Computed values

Within PET-OMat-S (machine-learned potential), Sr2CuWS6 (space group Fm-3m) is found to have a volume of 21.8 Å³/atom.
karrooite (MgTi2O5) (external pressure of 6 GPa) was studied in rigid-ion Morse (force field), where its volume equals 11.2 Å³/atom. Experiment gives MgTi2O5 (Cmcm) at ambient pressure a volume of 11.37 Å³/atom (diffraction).
Cs2SnCdI6 (space group P4/m) (under biaxial strain of +1.5% in the (100) plane) was studied in HSE06@PBE, where its calculated smallest direct gap equals 2.096 eV.
Hg2Mg4Se3Te3 (space group P3m1) was studied in r2SCAN+D3(BJ), where its shear modulus (Hill average) equals 13.07 GPa, its Young's modulus (Hill average) equals 35.73 GPa, its elastic constant C11 equals 63.22 GPa, its elastic constant C12 equals 38.89 GPa, its elastic constant C13 equals 31.74 GPa and its elastic constant C33 equals 69.88 GPa.
Ag2TaNbO6 (space group R3) (+1% biaxial strain in the (0001) plane) was studied in DFT-PBEsol, where its lattice constant a equals 5.530 Å, its lattice constant c equals 13.68 Å, its density equals 8.054 g/cm³, its mean distance to the nearest neighbour equals 2.026 Å, its shortest distance from Ta to its first shell of neighbours equals 1.939 Å and its longest distance from Ta to its first shell of neighbours equals 2.064 Å.
Ta2O5 (space group Cmmm) (under biaxial strain of +0.5% in the (100) plane) was studied in DFT-r2SCAN, where its calculated smallest direct gap equals 3.249 eV. As measured, unstrained Ta2O5 (Amm2) has a band gap of 4.0 eV (powder, diffuse reflectance).
ordered Hf0.5Ti0.5S2 (space group P-4m2) was studied in vdW-DF, where its volume equals 20.4 Å³/atom.
In2Ga4ScAlSe12 (space group P1) (under biaxial strain of -0.75% in the (010) plane) was studied in PBEsol0, where its calculated band gap equals 1.93 eV.
Within DFT-PBEsol, ScAl3C3 (space group P63/mmc) is found to have a shear modulus (Hill average) of 141.5 GPa, a Young's modulus (Hill average) of 333.8 GPa, an elastic constant C11 of 378.2 GPa, an elastic constant C12 of 109.3 GPa, an elastic constant C13 of 71.58 GPa and an elastic constant C33 of 314.0 GPa.
SnGe4Si (space group Imm2) (under biaxial strain of -2% in the (001) plane) was studied in SevenNet-l3i5 (machine-learned potential), where its energy relative to the unstrained cell equals 6.060 meV/atom and its mean in-plane stress, positive in tension equals -1.994 GPa.
ordered CdS0.5Se0.5 (space group R-3m) was studied in DFT-PBE (remark: doubtful), where its density of states within about 0.2 eV of the Fermi level equals 0.108 states/eV per atom.
diamond cubic Si (space group Fd-3m) was studied in DFT (LDA), where its Poisson's ratio (Hill average) equals 0.228, its Vickers hardness (empirical estimate) equals 9.655 GPa, its longitudinal speed of sound in a polycrystal equals 8.736 km/s, its transverse speed of sound in a polycrystal equals 5.187 km/s and its elastic Debye temperature equals 634.0 K. As measured, Si (Fd-3m) has a Poisson's ratio of 0.28 (diamond cubic, 300 K, (100) orientation), a microindentation hardness of 11.27 GPa, a longitudinal speed of sound of 8600 m/s, a transverse speed of sound of 5.39 km/s (single crystal) and a Debye temperature of 645 K (diamond, 300 K).
Within DFT-PBEsol, HfSi (space group Cmmm) is found to have a density of states within about 0.2 eV of the Fermi level of 0.426 states/eV per atom and a mean Fermi velocity of 5.202 10⁵ m/s.
Within PBE0, h-BN (space group P63/mmc) (uniaxial strain ∥ [1-100]: +1.6%) is found to have a calculated band gap of 5.49 eV. Experiment gives unstrained BN (h-BN, P63/mmc) a band gap of 6.1 eV.
Within rev-vdW-DF2, AuAlS2 (space group P4/mmm) (-1% biaxial strain in the (010) plane) is found to have a volume of 17.3 Å³/atom.
Within DFT-r2SCAN, hcp Co (space group P63/mmc) (+1.6% biaxial strain in the (0001) plane) is found to have a density of states within about 0.2 eV of the Fermi level of 0.778 states/eV per atom, a mean Fermi velocity of 3.565 10⁵ m/s, a spin polarisation near the Fermi level of -67.05 %, a largest spin moment on one atom of 1.902 μB and a mean in-plane stress, positive in tension of 7.319 GPa. In experiments on unstrained Co (P63/mmc), the ordered moment is 1.71 μB (powder, for Co).
Within PET-OMat-S+D3(BJ) (machine-learned potential), AgAuBr2 (space group P3m1) (remark: without LO-TO splitting) is found to have a top optical phonon of 143 cm-1.
Within DFT-r2SCAN, t-HfO2 is found to have a shear modulus (Hill average) of 71.43 GPa, a Young's modulus (Hill average) of 192.3 GPa, an elastic constant C11 of 410.4 GPa, an elastic constant C12 of 253.7 GPa and an elastic constant C13 of 70.19 GPa. When HfO2 (P21/c) is measured, the shear modulus is 109.2 GPa (powder, sonic resonance at room temperature). When HfO2 (monoclinic, P21/c) is measured, the Young's modulus is 240 GPa (298 K).
Within revTPSS, a sheet of Ge2S3Se (remark: doubtful) is found to have an electron affinity of 5.63 eV.
Within DFT-PBEsol, 2H-BaMnO3 (space group P63/mmc) (-2% biaxial strain in the (10-10) plane) (remark: not the ground state) is found to have a largest spin moment on one atom of 2.215 μB, an energy relative to the unstrained cell of 5.116 meV/atom and a mean in-plane stress, positive in tension of 0.348 GPa. Measurements on unstrained BaMnO3 (P63/mmc) find an ordered moment of 1.31 μB (for Mn, 1.7 K, neutron powder diffraction).
Na2O (space group Pn-3m) was studied in PET-OMAD-S (machine-learned potential), where its volume equals 20.8 Å³/atom. Experiment gives Na2O (Fm-3m) a volume of 14.25 Å³/atom (diffraction).
YNbO4 (space group P4/nbm) was studied in RPBE, where its mean electron mass equals 3.53 m_e.
ordered MnSn0.5Si0.5 (space group P-6m2) was studied in revTPSS (remark: doubtful: it includes the strain energy of another functional's geometry), where its energy of formation equals -0.12 eV/atom.
W2MoReS8 (space group Pm) was studied in PBE+D3(BJ), where its density of states within about 0.4 eV of the Fermi level equals 0.312 states/eV per atom.